Mo2NbC2O2 in P-3m1 was studied in r²SCAN, where its volumetric mass density equals 7.18 g/cm^3, its energy above the convex hull of competing phases equals 341 meV atom⁻¹, its cohesive energy of the solid equals 6.46 eV per atom and its DOS(EF) equals 0.48 per eV per atom.

Within r²SCAN, a (001)-oriented Ir2GeSb surface in P21/m is found to have a surface energy per unit area of 1.18 J m⁻².

Within the study of doping limits (r²SCAN+rVV10, against HSE06's band edges), InGa5Al2N8 in I-4m2 is found to have a p-type Fermi-level pinning energy above the valence-band maximum of 0.11 eV and an upper limit of the Fermi level under n-type doping, measured down from the CBM of -1.03 eV.

CdGeAs2N4 in P21 (start: r²SCAN) was studied in GW (G0W0 from r²SCAN), where its computed VBM–CBM gap equals 3.34 eV.

Hg3Fe10Mn4 in P-4m2 was studied in r²SCAN, where its average surface energy γ_avg of the Wulff particle equals 0.79 J m⁻², its Wulff area ratio A_{hkl}/A_total for the dominant form equals 64 % and its Wulff shape elongation equals 1.

Within PBE0, La2GaAlO6 in R-3 is found to have a formation energy from the elements of -3.15 eV per atom.

a (112)-oriented dizirconium silicide surface in I4/mcm was studied in r²SCAN+rVV10, where its WF equals 3.37 eV.

Sr7GdMn8Se8O48 in P1 (gap: own, wavelength: 589, thickness: 500) was studied in r²SCAN+U with independent particles and r²SCAN+U's gap, at long wavelengths, where its index of refraction n(λ → ∞) at the independent-particle level equals 2.15 and its independent-particle birefringence Δn in the long-wavelength limit equals 0.194.

Within PBEsol, Mg2Sc6B8F in P3m1 is found to have a computed VBM–CBM gap of 0.00 eV.

Within r²SCAN, Os2Ti5O2 in P4/mmm is found to have a formation energy from the elements of -1.57 eV per atom.

Sc4Eu3O9 in R3 was studied in r²SCAN, where its volumetric mass density equals 5.98 g/cm^3 and its cohesive energy of the solid equals 6.53 eV per atom.

In2ZnF6 in Pnma was studied in HSEsol, where its cell volume per atom equals 16.7 Å³/atom.

Within derived from HSE06, and from the study of a defect (r²SCAN, against HSE06's band edges, with one trapped carrier's self-interaction removed), Li on the Zn site in Sn3Zn14Mg4PbTe2O32 in C2 is found to have an impurity acceptor level depth, measured from the closest band edge of 1.15 eV.

Within r²SCAN, Al2BiPbO5F in P4/m is found to have a bulk modulus K of 62 GPa.

a (11-24)-oriented AlCoThH2 surface in P63/mmc was studied in r²SCAN, where its WF equals 3.57 eV.

The (101) surface of Tm2Ni3Si5 in Ibam (no spin) was studied in r²SCAN, where its surface energy per unit area equals 1.49 J m⁻².

WTa3NS in P4mm was studied in r²SCAN+rVV10, where its bulk modulus K equals 218 GPa.

lithium titanyl arsenate in Pnma was studied in r²SCAN, where its shear modulus μ equals 54 GPa and its tensile modulus equals 138 GPa.

Within r²SCAN, Co2FeTi in P4/mmm is found to have a maximum local moment m_max of 3.13 Bohr magnetons, a volume magnetization μ0M of 1.31 T, an absolute spin polarisation at the Fermi level of 32 % and an energy of the lowest non-ferromagnetic order relative to the ferromagnetic state of 121 meV per magnetic atom.

Within r²SCAN, CuPt14Ge in P-1 is found to have a computed VBM–CBM gap of 0.00 eV.

Au2RhSc2 in I4/mmm was studied in r²SCAN, where its bulk modulus K equals 137 GPa.

Within DD-RSH-CAM with spin-orbit coupling, KTaSe3 in Pnma is found to have a computed VBM–CBM gap of 1.08 eV.

Within r²SCAN, DyOCl in R-3m is found to have a formation energy from the elements of -3.48 eV per atom. Experimentally, DyOCl (P4/nmm) has a formation enthalpy of -986.2 kJ/mol, or -3.407 eV/atom (powder, average of published experimental values).

Within HSE06+D3, InCdPS in R3m is found to have a formation energy from the elements of -0.51 eV per atom.

Al16Cu17Si4O42 in Cm was studied in r²SCAN+U+rVV10, where its cell volume per atom equals 10.2 Å³/atom.

Zr4U4P7 in R3m was studied in r²SCAN, where its total magnetic moment per atom equals 0.00 μB per atom.

Within r²SCAN, hafnia in Pca21 is found to have a total magnetic moment per atom of 0.00 μB per atom.

Sn2Ba5O9 in I4/mmm was studied in r²SCAN, where its cell volume per atom equals 17.1 Å³/atom.

LiV2Mo2O12As in P21/c was studied in r²SCAN+rVV10, where its maximum local moment m_max equals 1.41 Bohr magnetons, its volume magnetization μ0M equals 0.00 T and its energy of the lowest non-ferromagnetic order relative to the ferromagnetic state equals -5 meV per magnetic atom.

HfMn2O7 in Pa-3 was studied in HSE06, where its computed minimum direct band gap equals 2.65 eV.

Within r²SCAN, Heusler SnMnRh2 in Fm-3m is found to have a shear modulus μ of 69 GPa and a tensile modulus of 185 GPa.

Ge17Se2 in P-3m1 was studied in r²SCAN+rVV10, where its shear modulus μ equals 45 GPa and its tensile modulus equals 112 GPa.